According to MACE-MPA-0 (machine-learned potential), Sn2Pb2SiGe5 (space group C2) has an arithmetic mean of the Voigt and Reuss shear moduli of 16.99 GPa, an aggregate Young's modulus Y (VRH) of 44.62 GPa, a maximum phonon frequency at Γ (simulation cell) of 261.0 1/cm and a ΔH_mix relative to Sn2Si3Ge5 (C2) and Sn2Pb3Ge5 (C2) of 8.186 meV atom⁻¹.

At the LDA level, Hf2N2O (space group C2/c) (remark: doubtful: it includes the strain energy of another functional's geometry) shows an E_form of -2.56 eV/atom.

At the GGA-PBE level, TiSSe (space group P-3m1) shows a density of states within about 0.4 eV of the Fermi energy of 0.284 states/eV per atom.

At the HSE06@PBE level, the (10-10) face of Al5GaN6 (space group P31m) (4.7 Å film) shows a computed lowest direct band-gap energy E_dir of 3.161 eV.

At the PBE+D3(BJ) level, Bi substituting for S (next to 3 Mo) in MoHfS4 (space group P-6m2) (6.25% Bi) shows a density of states within about 0.4 eV of the Fermi energy of 0.343 states/eV per atom.

According to optB88-vdW, the (101) face of SrNi2Ge2 (space group I4/mmm) (3.8 Å film) has a density of states within about 0.2 eV of the Fermi energy of 0.650 states/eV per atom.

According to GGA-PBEsol, a Ge dopant on a Si site (site 3 of 3) in PbSiC2 (space group P3m1) (1 in 12) has a substitution energy of 0.82 eV.

At the PW91 level, B1 cadmium(II) selenide shows a ⟨vF⟩ of 4.102 10⁵ m/s.

At the PET-OMat-S (machine-learned potential) level, MoPtNi (space group Imm2) shows an arithmetic mean of the Voigt and Reuss shear moduli of 103.5 GPa and an aggregate Young's modulus Y (VRH) of 271.9 GPa.

At the GGA-PBEsol level, the (100) face of Li2GeO3 (lithium metagermanate) (space group Cmc2_1) (4.8 Å film) (remark: doubtful: it includes the strain energy of another functional's geometry) shows a surface formation energy of 0.60 J m⁻².

At the PET-OMat-S (machine-learned potential) level, Mo2Co2NiSi4 (space group P3m1) shows an E_form of -0.16 eV/atom.

At the r²SCAN level, the (100) face of ThCu2Si2 (space group P4/nmm) (4.1 Å film) shows a computed E_gap of 0.00 eV.

According to GGA-PBE, a Ta dopant on a Ti site (site 2 of 3) in ordered TiGe0.25Si1.75 (space group C2) (1 in 8) has a substitution energy of 0.20 eV.

At the GGA-PBEsol level, a neutral Ga-on-Al antisite (site 1 of 2) in Ga2AlAs3 (space group P1) (24-atom cell) shows a computed max. energy gap near EF of 0.637 eV and a computed HOMO-LUMO gap of 0.637 eV.

At the r²SCAN level, Zn2SnGeO6 (space group Ima2) shows an average electron effective mass of 0.32 mₑ.

At the PBE+D3(BJ) level, β-zirconium chloronitride shows an E_form of -1.95 eV/atom.

According to PW91, Mg5AgAuZn5 (space group Pm) (remark: doubtful) has a density of states within about 0.4 eV of the Fermi energy of 0.326 states/eV per atom.

According to GGA-PBEsol, the (100) face of BaAg2As2 (space group I4/mmm) (4.5 Å film) has a surface formation energy of 0.75 J m⁻².

At the HSE level, a (110) thin film of ZnSe (zinc monoselenide) (about 8 Å thick, with Te for the outermost Se) shows an EA of 2.94 eV.

Experimentally, In0.5Ga0.5N (alloy, wurtzite, P63mc) has a band gap of 1.75 eV (film, 295 K, optical absorption). At the HSE06@PBE level, the (010) face of ordered In0.5Ga0.5N (space group Cm) (5.0 Å film) shows a computed E_gap of 1.66 eV.

At the rSCAN level, a C dopant on a N site (site 5 of 6) in Ga2AlN3 (space group P3m1) (16.7% C) (remark: doubtful) shows a total spin moment per cell of 0.234 Bohr magnetons and a maximum spin magnetic moment on a single atom of 0.076 Bohr magnetons.

According to HSE06@PBE, the (110) face of ZrSiO4 (zirconium(IV) silicate) (space group I4_1/amd) (4.6 Å film) has a computed lowest direct band-gap energy E_dir of 6.018 eV.

According to LDA, the neutral Si vacancy (next to 1 Co, 4 Ni and 4 Ti) in TiCoNi2Si2 (space group Pmc2_1) (24-atom cell, from the pure elements) has a formation energy of 2.68 eV.

At the HSE level, the (100) face of Mg2SnSiN4 (space group I-4) (4.7 Å film) shows a computed lowest direct band-gap energy E_dir of 1.748 eV.

According to GGA-PBEsol, F substituting for O in cubic SrTiO3 (space group Pm-3m) (1 in 24) (remark: doubtful) has a substitution energy of -0.48 eV.

At the WC level, a Hg dopant on a Cu site (site 1 of 2) in Cu3AsSe4 (space group I-42m) (1 in 12) (remark: doubtful: it includes the strain energy of another functional's geometry) shows a substitution energy of 0.36 eV.

At the r2SCAN+D3(BJ)-ATM level, a neutral O vacancy (next to 2 Zr) in Ba2ZrTiO6 (space group P4mm) (40-atom cell) (remark: doubtful: the moment doesn't fit the electron count, so bands are partly filled on this k-mesh) shows a total spin moment per cell of 1.111 Bohr magnetons and a maximum spin magnetic moment on a single atom of 0.058 Bohr magnetons.

At the GGA-PBE level, a neutral Al-on-Cu antisite in AlCu (space group R-3m) (32-atom cell) shows a density of states within about 0.4 eV of the Fermi energy of 0.320 states/eV per atom.

At the GGA-PBE level, the (10-10) face of Hf2ZrTa3N6 (space group P-62m) (13.7 Å film) shows an electron work function of 4.05 eV.

At the optB88-vdW level, an atomically thin sheet of ordered PtSe1.25S0.75 (remark: doubtful: it includes the strain energy of another functional's geometry) shows an enthalpy of mixing from the two-dimensional end members PtS2 and PtSe2 of the same structure type of 5.170 meV atom⁻¹.

According to GGA-PBE, the (010) surface of GeSi3O8 (space group Cmmm) (9.1 Å film) has an IP of 7.55 eV.

At the GGA-PBE level, Al5Ga3PAs7 (space group Cm) shows an average electron effective mass of 0.08 mₑ.